Simulation summary

| crystal | symmetry | system | method | remark | result | experiment |
|---|---|---|---|---|---|---|
| hexagonal Sc<sub>2</sub>TlRbS<sub>4</sub> | No. 187 | - | HSE06 hybrid DFT | - | atomic volume 23.8 Å^3/atom | - |
| RuCo3GeSi3 | R3 | -1% biaxial strain in the (0001) plane | PET-OMat-S (machine-learned potential) | - | atomic volume 11.7 Å^3/atom | - |
| Sn<sub>4</sub>Se<sub>3</sub>Te | - | free-standing 2D crystal | DFT-LDA | - | reciprocal of the direction-averaged inverse hole effective mass 0.173 m₀ | - |
| monoclinic CuAu<sub>3</sub> | No. 11 | - | PET-OMat-S (machine-learned potential) | - | atomic volume 16.5 Å^3/atom | CuAu3 (Pm-3m): volume 15.58 Å³/atom (diffraction) |
| tetragonal CSe<sub>2</sub> (carbon diselenide) | No. 136 | at 2 GPa | DFT-LDA | - | average electron effective mass 0.52 m₀ | - |
| rhombohedral PbSnSr<sub>8</sub>O<sub>12</sub> | No. 148 | -1% uniaxial strain along [11-20] | AM05 | - | computed energy band gap 2.38 eV | - |
| trigonal Co<sub>6</sub>RhPt<sub>3</sub> | No. 156 | - | DFT (PBEsol) | - | DOS within ~0.2 eV of E<sub>F</sub> 1.032 states/eV per atom; spin polarisation of the electronic states near the Fermi level -36.88 %; largest atomic spin magnetic moment 1.912 μB | - |
| rhombohedral MgSnF<sub>6</sub> (magnesium hexafluorostannate) | No. 148 | at 10 GPa | r2SCAN meta-GGA | - | a-axis lattice constant 4.698 Å; cell parameter along the c axis 13.65 Å; ρ<sub>calc</sub> 4.905 g/cm³; average distance from each atom to its closest neighbor 1.927 Å; average distance from the Sn site to its 6 nearest neighbors 1.960 Å | - |
| orthorhombic CrV<sub>2</sub>Si<sub>6</sub> | No. 21 | +1% biaxial strain in the (100) plane | DFT (PBEsol) | - | atomic volume 12.4 Å^3/atom | - |
| Ni5Co2Sn | I4/mmm | at 10 GPa | HSE06 hybrid DFT | doubtful | atomic volume 11.4 Å^3/atom | - |
| AlFe<sub>2</sub>B<sub>2</sub> MAB phase | - | +3.6% shear strain between [100] and [001] | DFT (PBEsol) | - | total magnetic moment per atom 0.47 Bohr magnetons per atom | unstrained AlFe2B2 (orthorhombic AlFe2B2 type, Cmmm): saturation moment per atom 0.5 μB (powder, SQUID magnetometry) |
| orthorhombic Al<sub>5</sub>Ni<sub>3</sub>Ti | No. 44 | - | r2SCAN meta-GGA | - | heat of formation -0.40 eV/atom | - |
| orthorhombic In<sub>2</sub>NaBr<sub>3</sub> | No. 71 | - | DFT-LDA | - | computed energy band gap 1.61 eV | - |
| ScB4Sb5 | I-4 | - | PET-MAD-S 1.6+D3(BJ) (machine-learned potential) | without LO-TO splitting | highest phonon wavenumber at q = 0 (without LO–TO splitting) 540 cm^-1 | - |
| tetragonal Cd<sub>2</sub>Mn | No. 123 | - | PET-OMat-S (machine-learned potential) | not the ground state | lowest ω<sub>opt</sub>(Γ) (< 0 if imaginary) 47.30 cm^-1 | - |
| monoclinic In<sub>5</sub>BiS<sub>2</sub>Te<sub>7</sub> | No. 8 | - | HISS | - | computed minimum vertical band gap 0.927 eV | - |